Simulation summary

compound & symmetry & case & expt. & theory & theoretical band gap [eV] \\
\hline
vanadium(IV) oxide(B) & - & - & band gap = 0.6 eV (give or take 0.1, in a phase that strain holds, at an unstated temperature, by infrared spectroscopy and ellipsometry, on a twinned crystal) & r²SCAN+D3(BJ)-ATM & 0.00 \\
beta-trisilicon tetranitride & P6$_3$/m, no. 176 & - & Si3N4 (amorphous): band gap = 5.0 eV (stoichiometric) & HSE06@PBE & 5.71 \\
wurtzite boron nitride & - & - & BN (h-BN, P63/mmc): band gap = 6.1 eV & HSE06@PBE & 6.62 \\
(11$\bar{2}$0) Al$_4$GaP$_3$Sb$_2$ surface & R3m, no. 160 & thickness t = 4.1 Å & - & DFT-PBEsol & 1.66 \\
InF$_3$ (indium trifluoride) & R$\bar{3}$c, no. 167 & (11$\bar{2}$0) slab, thickness t = 13.5 Å & bulk InF3 (R-3c): band gap = 8.2 eV & HSE06@PBE & 5.15 \\
zincblende magnesium selenide & - & - & band gap = 4.0 eV (zincblende) & DFT-PBEsol & 2.52 \\
(100) GeSi$_3$ surface & Pmn2$_1$, no. 31 & 7.8 Å thick hydrogen-passivated film & - & HSE06@PBE & 1.84 \\
(001) perovskite lanthanum scandium oxide surface & - & thickness t = 11.3 Å & bulk LaScO3 (Pnma): band gap = 6.0 eV (onset of optical conductivity) & HSE06+D3(BJ)-ATM & 5.13 \\
HfTiO$_4$ (hafnium titanate) & C2, no. 5 & (100) slab, thickness t = 4.8 Å & HfTiO4 (orthorhombic, Pbcn): optical gap = 3.42 eV (film, as deposited, indirect allowed transition, XPS Hf:Ti 0.48:0.52, optical absorption) & DFT-PBE & 3.91 \\
Cs$_2$Se$_3$ & Cmc2$_1$, no. 36 & - & - & DFT (LDA) & 0.63 \\
(100) TaW$_2$ surface & Fmmm, no. 69 & thickness t = 4.8 Å & - & DFT-PBEsol & 0.00 \\
Al$_3$As$_2$P & I$\bar{4}$m2, no. 119 & - & - & DFT-r2SCAN & 1.80 \\